First-principles data

ordered CsGe0.5Sn0.5I3 (P4/m, #83); GGA-PBEsol; computed lowest direct bandgap 0.165 eV [experimental value: CsGe0.5Sn0.5I3 (alloy, R3m): band gap = 1.5 eV (film, optical absorption)]